Q: What does LDA give for ZrNbAl₄ in F4̄3m?
A: The volume is 16.1 Å^3/atom.

Task: estimate the ωB97X result for hafnium oxysulfide in P4/nmm.
Answer: volume 13.5 Å^3/atom

Task: estimate the HISS result for BeZnGe2As4 in I-4.
Answer: volume 20.8 Å^3/atom

Task: estimate the GGA-PBEsol result for InAlO₂ in P6₃/mmc.
Answer: volume 11.7 Å^3/atom

Task: estimate the PET-OMat-S (machine-learned potential) result for CaAgSn₃ in I4mm.
Answer: volume 28.1 Å^3/atom

Task: estimate the r²SCAN result for HfV₃CN₃ in Amm2.
Answer: volume 9.6 Å^3/atom

Q: What does PET-OMat-S (machine-learned potential) give for MnRhPtZn in F4̄3m?
A: The volume is 14.2 Å^3/atom.

Q: What does HSE06 give for HfTi₂IrAu₂Al₃ in Amm2?
A: The volume is 16.8 Å^3/atom.

Task: estimate the r²SCAN result for Mg₃Hg₂O₅ in C2/m.
Answer: volume 11.5 Å^3/atom

Task: estimate the r²SCAN result for half-Heusler ScAuSn in F-43m.
Answer: volume 22.6 Å^3/atom
In experiments on ScAuSn (F-43m), the volume is 22.04 Å³/atom (diffraction).

Task: estimate the r²SCAN result for Ag₆P₂O₆SeS in R3.
Answer: volume 16.9 Å^3/atom

Task: estimate the WC result for Pb₃CdSn₂Te₆ in Amm2.
Answer: volume 31.8 Å^3/atom

Task: estimate the rVV10 result for SnTiSe₂Te₂ in P3m1.
Answer: volume 28.0 Å^3/atom

Task: estimate the HSE06 result for Sn₄Pb in I4/m.
Answer: volume 28.0 Å^3/atom

Q: What does HSE06 give for Sc₂IrCu in Fm3̄m ((110) in-plane biaxial strain of +0.8%)?
A: The volume is 17.0 Å^3/atom.

Task: estimate the HISS result for V2O5 in P-1 (at 12 GPa).
Answer: volume 11.0 Å^3/atom
As measured, V2O5 (Pmmn) at ambient pressure has a volume of 12.65 Å³/atom (diffraction).

Task: estimate the r²SCAN result for HgCd₃S₂Te₂ in P3m1.
Answer: volume 30.2 Å^3/atom

Task: estimate the GGA-PBEsol result for Pt₂P₃N in P2₁.
Answer: volume 13.9 Å^3/atom

Q: What does rVV10 give for antimony trisulfide in P2₁/c ((010) in-plane biaxial strain of +0.8%)?
A: The volume is 26.9 Å^3/atom.
In the lab, unstrained Sb2S3 (Pnma) shows a volume of 24.41 Å³/atom (diffraction).

Q: What does GGA-PBEsol give for Zr₂PdAu₃Al₂ in P3m1?
A: The volume is 17.8 Å^3/atom.

Task: estimate the MS1 result for Cs₃F₂Cl in P3̄m1.
Answer: volume 32.9 Å^3/atom

Q: What does TPSS give for RbAuC₂ in P4₂/mmc?
A: The volume is 28.9 Å^3/atom.

Q: What does r²SCAN give for lead metaniobate in C2/m?
A: The volume is 14.9 Å^3/atom.
In experiments on PbNb2O6 (R3m), the volume is 13.62 Å³/atom (diffraction).

Task: estimate the r²SCAN result for HgZnSSe in P6₃mc.
Answer: volume 24.3 Å^3/atom